## TiSn3S4Se4 (No. 12), uniaxial strain ∥ [001]: +2.4%, transverse dimensions constant
DFT (r2SCAN) results
E_strained − E_unstrained: 3.679 meV per atom
σ (uniaxial, tension positive): 2.058 GPa

## Sr2PbSnO6 (strontium lead tin oxide) (No. 123), keeping the Ba2PbSnO6 lattice
DFT (PBEsol) results
⟨dNN⟩: 2.244 Å
average of the 12 shortest interatomic distances from the Sr site: 2.974 Å

## delta-AuSn (No. 194), +1% isotropic strain within the (10-10) plane
DFT (PBEsol) results
electronic density of states near the Fermi level (within about 0.2 eV): 0.321 states/eV per atom
mean magnitude of the group velocity on the Fermi surface: 11.37 10⁵ m/s
average in-plane stress (tensile positive): 0.677 GPa

## cubic double perovskite MgSr2TeO6 (No. 225)
SevenNet-l3i5 (machine-learned potential) results
V/N: 12.9 Å3/atom

## lanthanum scandium oxide (No. 156)
MACE-MPA-0 (machine-learned potential) results
remark: doubtful: the cell is unstable against strain in DFT
elastic constant C11: 152.1 GPa
elastic constant C12: 132.8 GPa
elastic constant C13: 61.97 GPa
elastic constant C33: 117.4 GPa
elastic constant C44: 45.20 GPa

## AgCrSi2O6 (No. 15)
DFT (r2SCAN) results
highest spin moment of any atom: 2.870 μ_B

## In3Al2As5 (Imm2)
DFT (PBE) results
harmonic mean of the directional hole effective masses: 0.090 m0

## arsenious sulfide (No. 12), keeping the As2Se3 lattice
revPBE+D3(BJ) results
effective mass of electrons: 0.19 m0

## SiGe (No. 8)
DFT (LDA) results
relative energy vs. Pmma ordering: 0.396 meV per atom

## gallium monophosphide, keeping the GaAs lattice
PBE0 results
calculated energy band gap: 1.92 eV
experiment: unstrained GaP (F-43m): band gap = 2.26 eV (300 K)

## CrFeNiCu intermetallic (No. 99)
DFT (PBEsol) results
electronic density of states near the Fermi level (within about 0.2 eV): 1.011 states/eV per atom
mean magnitude of the group velocity on the Fermi surface: 2.503 10⁵ m/s
spin polarization around the Fermi energy: -23.34 %
highest spin moment of any atom: 2.260 μ_B

## Fe3Co2Ni (P2/m), +1% biaxial strain in the (100) plane
MEAM (force field) results
V/N: 11.7 Å3/atom

## BeSiCSe, sheet
hybrid DFT (HSE06) results
calculated minimum direct band gap: 2.715 eV

## InScSe3, sheet
DFT (LDA) results
remark: doubtful
E_vac − E_VBM: 6.06 eV

## La2Mn3Ir3Ge4 (lanthanum manganese iridium germanide) (No. 10), +1.5% isotropic strain within the (001) plane
DFT (r2SCAN) results
calculated energy band gap: 0.00 eV

## VC (P-6m2)
DFT (PBE) results
magnetic moment per atom: 0.32 μB per atom